1. C14 Laves phase Fe2Ti: DFT (PBE) (remark: doubtful) volume 12.7 Å³/atom; vs expt.: volume = 13.00 Å³/atom (diffraction)
2. SnSi2 (No. 191): DFT (PBE) volume 20.4 Å³/atom